DFT results

With PBEsol, we obtain for CdMgZn3O5 [#1] (+1.2% uniaxial deformation along [010]) a mean atomic volume of 13 Å³ per atom.
With LDA, we obtain for VSn2Se6 [#162] (remark: not the ground state; doubtful) a DOS within ~0.2 eV of EF of 0.553 states/eV per atom.
With rev-vdW-DF2, we obtain for Ge3C2 [#119] a mean atomic volume of 15 Å³ per atom.
With r²SCAN, we obtain for BaOsSbO6 [#149] a computed electronic band gap of 0.5 eV.
With PBEsol, we obtain for YAgO2 [#166] a Hill shear modulus of 30.92 GPa, a Hill Young's modulus EH of 85.26 GPa, a stiffness matrix element C11 of 177.7 GPa, a stiffness matrix element C12 of 63.28 GPa and a stiffness matrix element C13 of 83.12 GPa.
With r²SCAN, we obtain for TiPdGe [#62] (-1% equibiaxial strain in (100)) a cell parameter a of 6.466 Å, a unit-cell parameter b of 3.807 Å, a c of 7.479 Å, a density ρ of 8.187 g/cm³, a mean nearest-neighbour distance of 2.510 Å and a shortest Ge nearest-neighbour distance of 2.439 Å. Measurements on TiPdGe (Pnma) find a = 6.371, b = 3.857, c = 7.537 Å (X-ray diffraction, on the paper's own axes).
With PET-OMAD-S (machine-learned potential), we obtain for NaScTe2 [P63/mmc] a K0 of 35 GPa.
Calculations on TiNi [P4/nmm] with LDA yield a formation energy of -0.3 eV per atom. In the lab, TiNi (phase not stated) shows a formation enthalpy of -15.9 kcal/mol (298 K).
Calculations on Sn3Mg2Se2Te3 [#71] with HSE06 yield a longest Te–X distance (X = first-shell neighbor) of 3.177 Å.
Calculations on Ru3CuAl2 [P3m1] with LDA yield a DOS within ~0.2 eV of EF of 0.844 states/eV per atom.
Calculations on MnIr3Al2 [#164] (parallel magnetic moments) with PBEsol yield a mean atomic volume of 13 Å³ per atom.
Calculations on PbGe2Cl6 [#12] with LMBJ yield a reciprocal of the direction-averaged inverse hole effective mass of 3.528 m_0.
With EAM (force field), we obtain for AgW3 [#225] (in the FeW3 lattice) (remark: without LO-TO splitting) a top zone-centre optical mode of 234 cm⁻¹.
Calculations on MgCd2Zn6 [#12] with HSE06 (remark: doubtful: it includes the strain energy of another functional's geometry) yield a formation energy of 0.0 eV per atom.
With PET-OMAD-S (machine-learned potential), we obtain for Ti3Sn [#63] a mean atomic volume of 17 Å³ per atom.
Calculations on CsIF6 [R-3m] with PBEsol yield a formation energy of -1.9 eV per atom.
Calculations on Ti4IrNiAl6 [#44] with PBEsol yield a DOS within ~0.4 eV of EF of 0.692 states/eV per atom.
With HSE06, we obtain for Ag8Al3Ga3 [#6] (Pm configuration, 29% heteroatomic pairs) (remark: doubtful: it includes the strain energy of another functional's geometry) a ΔE relative to the Pm ordered structure (67% unlike pairs) of -4.106 meV/atom.
With rVV10, we obtain for C6H10O6 [#5] (at 6 GPa) (remark: doubtful) an effective mass of electrons of 5.26 m_0.
With r²SCAN, we obtain for Sr2TeSe2 [I4/mmm] (at 1 GPa) a computed lowest direct band-gap energy E_dir of 1.751 eV.
With PET-OMat-S (machine-learned potential), we obtain for Ti3TaAl2N2 [P-3m1] (P-3m1 order with 17% unlike pairs) a formation energy of -1.1 eV per atom.
With r²SCAN, we obtain for Ti2TaSiGe5 [#5] a mean atomic volume of 16 Å³ per atom.
Calculations on Ca5Bi2O2 [#123] (under biaxial strain of +3.6% in the (001) plane, other dimensions fixed) with PET-MAD-S 1.6 (machine-learned potential) yield an elastic strain energy of 24.52 meV/atom and an average in-plane stress (σxx + σyy)/2 (tensile > 0) of 4.157 GPa.
Calculations on Sr4ZnCdSn4O2S12 [#81] (in the Sr4ZnCdGe4O2S12 lattice) with HSE06 yield a K0 of 57 GPa.